DFT results

Crystal	Space group	System	Theory	Remark	Result	expt.
Co2Ru2Ni3	R3m	-	BEEF-vdW	-	net moment 0.7 μB per atom	-
Sc2Ni6B	Fm-3m	+2.4% uniaxial strain along [110]	HSE06	-	volume 12 Å³ per atom	-
C₂₄H₁₂Cl₄N₄O₂S₈	P1̄	at a pressure of 6 GPa	rVV10	-	volume 11 Å³ per atom	C24H12Cl4N4O2S8 (P-1) at ambient pressure: volume = 13.26 Å³/atom (293 K, diffraction)
TaNb₂Si₆	C222	-	HSE06	-	density of states within about 0.4 eV of the Fermi level 0.254 states/eV per atom	-
delafossite AgInO₂	R3̄m	-	BLYP+D3	doubtful	hole mass (harmonic mean over directions) 1.203 m_e	-
CsVN2	Fd-3m	-0.5% uniaxial strain along [110]	PBEsol	-	energy relative to the unstrained cell 0.194 meV/atom; uniaxial stress, positive in tension -0.627 GPa	-
SnAs₄Se₇	P3̄m1	-	HSE06	doubtful: it includes the strain energy of another functional's geometry	energy of formation -0.1 eV per atom	-
CoPtNi₂Ag₄	I4mm	-	PBEsol	-	density 11.79 g/cm³; mean distance to the nearest neighbour 2.682 Å; lattice constant a 3.795 Å; lattice constant c 15.71 Å; mean distance from the Ag site to its first shell of neighbours 2.835 Å	-
C₄H₆N₂S₄	P1̄	at a pressure of 1 GPa	rVV10	doubtful	hole mass (harmonic mean over directions) 4.378 m_e	-
Hf₄SnC₂As	P6̄m2	-	r2SCAN	-	volume 17 Å³ per atom	-
FeAl2	Fddd	-	r2SCAN	doubtful: it includes the strain energy of another functional's geometry	energy of formation -0.2 eV per atom	FeAl2 (P-1): formation enthalpy = -81.59 kJ/mol (298 K)
SrLi₂Cu	Cmcm	-	SOGGA	-	energy of formation 0.1 eV per atom	-
HgScAu	P6₃/mmc	-	LDA	-	density of states within about 0.4 eV of the Fermi level 0.564 states/eV per atom	-
HfZrO₄	Cmmm	-	r2SCAN	-	density 7.307 g/cm³; mean distance to the nearest neighbour 2.085 Å; lattice constant a 6.842 Å; lattice constant b 6.858 Å; lattice constant c 3.233 Å; shortest distance from Zr to another atom 2.102 Å	-
NaCd2InS4	Cm	on the lattice of AgCd2InS4	PBEsol	-	calculated smallest direct gap 1.275 eV	-
BTe	P-3m1	-	r²SCAN+D3(BJ)	-	volume 21 Å³ per atom	-